Calculated properties

crystal	space group	system	theory	mean atomic volume [Å^3/atom]	experimental value
orthorhombic Ag4In2SnSb	Pmm2	-	PBE+D3	22.0	-
hexagonal HfCrN2	P-6	-	PBEsol	10.6	-
orthorhombic SiO2	P212121	-	PBE+D3	12.8	volume 15.57 Å³/atom (diffraction)
triclinic Hf3ZrO8	P-1	P-1 order with 46% unlike pairs	PBEsol	11.4	-
orthorhombic Sr4In2PN	Amm2	-2% uniaxial strain along [100]	PET-OMAD-S (machine-learned potential)	28.9	-
tetragonal In3P2As	I-4m2	-	LDA	25.7	-
tetragonal Zr4Cr2C3N3	P4mm	no spin	PBE	11.4	-
tetragonal LuGe2TaO6	P4/mmm	-	MACE-MPA-0 (machine-learned potential)	14.1	-